First-principles data

When LaPt2Al2 (space group I4/mmm, No. 139) is calculated with PBEsol (remark: without LO-TO splitting), the highest-frequency Γ mode without LO–TO splitting is 317 1/cm.
When MgTaNi2 (space group P4/mmm) is calculated with LAK, the volume per atom is 15 Å3/atom.
Experiment gives Co2Si (Pnma) a volume of 10.89 Å³/atom (diffraction). When dicobalt silicide (space group P-62m, No. 189) is calculated with r2SCAN, the volume per atom is 11 Å3/atom.
When TiFeCoSi (space group F-43m, No. 216) is calculated with r2SCAN, the average DOS within approximately ±0.2 eV of the Fermi level is 0.404 states/eV per atom, the ⟨vF⟩ is 2.813 10⁵ m/s, the spin polarisation in the vicinity of the Fermi level is 99.64 % and the largest atomic spin magnetic moment is 0.758 μB.